At the HSE level, Ca2MoO5 [C2] (at 6 GPa) shows a unit cell dimension a of 10.20 Å, a unit-cell parameter b of 4.221 Å, a unit-cell edge length c of 6.346 Å, a ρ of 3.769 g/cc, an average nearest-neighbor distance of 1.924 Å and a shortest Ca nearest-neighbour distance of 2.216 Å.
According to rVV10, CO [P213, No. 198] has a unit cell dimension a of 5.427 Å, a ρ of 1.164 g/cc and an average nearest-neighbor distance of 1.136 Å. In the lab, it shows a = 5.64 Å (cubic) and a density of 1.05 g/cm³ (solid, corrected to 0 K).
At the GGA-PBEsol level, orthorhombic Bi2SiO5 [Cmc21, No. 36] shows a unit cell dimension a of 15.17 Å, a unit-cell parameter b of 5.481 Å, a unit-cell edge length c of 5.327 Å, a ρ of 7.888 g/cc, an average nearest-neighbor distance of 1.904 Å and a mean bond length at the Bi site for 6-fold coordination of 2.369 Å. In the lab, it shows a = 15.19, c = 5.314 Å (on the paper's own axes).
According to HSE, delafossite ScCuO2 [R-3m, No. 166] (ε_biax = +0.5% in the (11-20) plane) has a unit cell dimension a of 3.232 Å, a unit-cell edge length c of 17.14 Å, a ρ of 4.534 g/cc, an average nearest-neighbor distance of 1.909 Å, a shortest O nearest-neighbour distance of 1.839 Å and a longest O–X distance (X = first-shell neighbor) of 1.839 Å. In experiments on unstrained ScCuO2 (R-3m), a = 3.216, c = 17.089 Å (diffraction).
At the r²SCAN level, ordered Ge0.25Sn0.625Si0.125 [Cmm2, No. 35] (ε_biax = -1.5% in the (001) plane) shows a unit cell dimension a of 4.320 Å, a unit-cell parameter b of 10.95 Å, a unit-cell edge length c of 10.55 Å, a ρ of 5.104 g/cc, an average nearest-neighbor distance of 2.605 Å and a shortest Si nearest-neighbour distance of 2.607 Å.
At the r2SCAN+rVV10 level, GeSc2STe3 [R3m, No. 160] shows a unit cell dimension a of 3.934 Å, a unit-cell edge length c of 40.98 Å, a ρ of 5.237 g/cc, an average nearest-neighbor distance of 2.759 Å, a shortest Sc nearest-neighbour distance of 2.720 Å and a longest Sc–X distance (X = first-shell neighbor) of 2.847 Å.
At the r2SCAN+D3(BJ) level, GaBiS [C2/m, No. 12] shows a unit cell dimension a of 12.08 Å, a unit-cell parameter b of 3.891 Å, a unit-cell edge length c of 7.439 Å, a ρ of 6.355 g/cc, an average nearest-neighbor distance of 2.473 Å and a mean bond length at the Ga site for 4-fold coordination of 2.465 Å.
According to r²SCAN, ordered Cs0.5Rb0.5LiSe [P4mm, No. 99] has a unit cell dimension a of 4.642 Å, a unit-cell edge length c of 7.809 Å, a ρ of 3.850 g/cc and an average nearest-neighbor distance of 2.953 Å.